Calculated properties

- GeSiW [#8], -1.5% uniaxial strain along [010]: GGA-PBEsol calculated band-gap energy 0.00 eV
- CoFe₂Ni₂Pd₃ [#47], +1.5% biaxial strain in the (100) plane: EAM (force field) strain energy per atom 1.809 meV/atom, mean in-plane stress (negative in compression) 1.383 GPa
- antimony telluride [#166]: rev-vdW-DF2 G_Hill 21.34 GPa, Young's modulus E in the Hill approximation 52.98 GPa, single-crystal elastic constant C11 72.35 GPa, single-crystal elastic constant C12 18.07 GPa, single-crystal elastic constant C13 23.64 GPa, single-crystal elastic constant C33 40.83 GPa; vs lab value: shear modulus = 18 GPa (polycrystal, 300 K, resonant ultrasound), Young's modulus = 45 GPa (polycrystal, 300 K, resonant ultrasound)
- ordered In₀.₂₅Al₀.₇₅N [#6], on the lattice of GaAl3N4: GGA-PBE directionally averaged hole effective mass (harmonic mean) 0.779 mₑ
- ordered Zr₀.₅Ti₀.₅N [#123]: LDA theoretical density 6.617 g cm⁻³, average nearest-neighbour interatomic distance 2.181 Å, lattice parameter a 3.100 Å, cell length c 4.363 Å, shortest Ti–X distance (X any atom) 2.181 Å
- Mg3Zr3Tl2 [Amm2]: GGA-PBE (remark: doubtful: it includes the strain energy of another functional's geometry) formation energy per atom -0.01 eV/atom
- germanium selenide, free-standing 2D crystal, +0.75% biaxial strain in its plane: LDA IP 5.08 eV
- stannite-type copper cadmium tin selenide, -2.4% biaxial strain in the (001) plane, other dimensions held: HSE calculated E_g (direct) 0.711 eV; vs lab value: unstrained Cu2CdSnSe4 (tetragonal, I-42m): band gap = 0.96 eV
- As₂O₆Pb [#162]: GGA-PBEsol calculated E_g (direct) 2.444 eV
- ordered Mg₀.₅Hg₀.₅Se [#160]: GGA-PBEsol lowest optical phonon frequency at Γ (imaginary shown as negative) 30.92 cm^-1
- lead scandium antimonate [#38]: GGA-PBEsol average electron effective mass 0.52 mₑ
- CSi₅Sn₂ [#35], at 3 GPa: r²SCAN longest Sn bond length in the first coordination shell 2.522 Å, volume strain ε_V -3.057 %
- Co₆Ge₄Si₂Ti [#187]: vdW-DF-cx D(E) averaged from about 0.4 eV below to about 0.4 eV above E_F 0.776 states/eV per atom
- Al3PAs2 [P3m1], on the lattice of Ga3PAs2: GGA-PBE directionally averaged hole effective mass (harmonic mean) 0.261 mₑ, G_Hill 42.12 GPa, Young's modulus E in the Hill approximation 105.4 GPa, single-crystal elastic constant C11 134.3 GPa, single-crystal elastic constant C12 42.83 GPa
- O₉Pb₃SnTi₂ [#8]: LDA (remark: doubtful: it includes the strain energy of another functional's geometry) formation energy per atom -2.31 eV/atom
- ordered GeS₀.₂₅Se₀.₅Te₀.₂₅ [#6]: GGA-PBE calculated E_g (direct) 0.675 eV